Computed values

| formula | space group | case | functional | remark | result | experiment |
|---|---|---|---|---|---|---|
| trigonal Ag2InGaSe4 | #164 | - | r2SCAN+D4 | - | computed lowest direct bandgap 0.481 eV | AgGa0.5In0.5Se2 (alloy, I-42d): band gap 1.4 eV (optical transmission edge) |
| La2NiO4 | I4/mmm | - | r2SCAN0 | - | magnetic moment per atom 0.00 μB per atom | - |
| hexagonal EuGaPb | #194 | - | PBEsol | - | density 8.988 g/cc; average nearest-neighbour interatomic distance 2.938 angstrom; lattice parameter a 4.621 angstrom; cell parameter along the c axis 17.14 angstrom; mean Pb-site bond distance (CN = 3) 2.830 angstrom | - |
| Pd4Co5 | I4/mmm | spins ferromagnetic | r2SCAN+SOC | - | magnetic moment per atom 1.21 μB per atom | - |
| orthorhombic CaCu3O4 | #65 | -1% uniaxial strain along [010] | PBEsol | doubtful | strain energy Es 1.028 meV per atom; uniaxial stress (tension positive) -2.721 GPa | - |
| tetragonal Sc4AlInSi4 | #83 | +2.25% shear strain between [110] and [001] | LDA | - | computed VBM–CBM gap 0.00 eV | - |
| monoclinic W2ReSSe5 | #8 | - | rev-vdW-DF2 | - | formation enthalpy -0.46 eV/atom | - |
| trigonal CsScMnI6 | #149 | +3% biaxial strain in the (0001) plane, other dimensions held | HSE06 | - | magnetic moment per atom 0.56 μB per atom | - |
| hexagonal Cd2WVN4 | #187 | on the lattice of Cd2WMoN4 | r2SCAN | - | average DOS within approximately ±0.2 eV of the Fermi level 0.267 states/eV per atom; spin polarization near EF -26.64 %; highest spin magnetic moment among all atomic sites 1.029 μB | - |
| trigonal Zr2Ni4GaSb | #164 | +1% uniaxial strain along [1-100] | r2SCAN | - | mean atomic volume 15.2 Å3/atom | - |
| Tl2CdGeS4 | I-42m | - | TM | - | conduction-band effective mass 0.46 mₑ | - |
| orthorhombic ordered Al0.5Ga0.5B2 | #42 | - | PBEsol | - | mean atomic volume 9.0 Å3/atom | - |
| V5CrRu4 | P4/mmm | - | r2SCAN | - | mean atomic volume 13.1 Å3/atom | - |
| tetragonal ordered Mg0.25Cd0.75S | #121 | - | PET-OMat-S (machine-learned potential) | - | mean atomic volume 25.3 Å3/atom | - |
| CsBiS2 | R3m | - | PBEsol | - | conduction-band effective mass 0.22 mₑ | - |
| orthorhombic SrYAgSe3 | #63 | - | HSE06 | doubtful: it includes the strain energy of another functional's geometry | formation enthalpy -1.72 eV/atom | - |
| tetragonal Pd5Cu3 | #123 | on the lattice of Au5Cu3 | r2SCAN | - | average nearest-neighbour interatomic distance 2.718 angstrom; mean Pd-site bond distance (CN = 12) 2.809 angstrom | - |
| tetragonal LaCu2BiO2Se2 | #99 | - | HISS | - | computed VBM–CBM gap 1.54 eV | - |
| orthorhombic Sc6Cu4AlIn | #65 | - | r2SCAN | - | density 5.019 g/cc; average nearest-neighbour interatomic distance 2.830 angstrom | - |
| rhombohedral LiYbTe2 | #166 | - | HSEsol | - | mean atomic volume 26.8 Å3/atom | - |
| monoclinic TaAg5 | #12 | - | r2SCAN | - | formation enthalpy 0.23 eV/atom | - |
| trigonal GeSiC | #164 | -1.2% biaxial strain in the (0001) plane | GFN1-xTB (tight binding) | - | mean atomic volume 15.8 Å3/atom | - |
| orthorhombic HfSe | #63 | - | AM05 | - | average DOS within approximately ±0.4 eV of the Fermi level 0.331 states/eV per atom | - |
| orthorhombic GeSc2S4 | #67 | - | MS2 | doubtful: it includes the strain energy of another functional's geometry | formation enthalpy -1.45 eV/atom | - |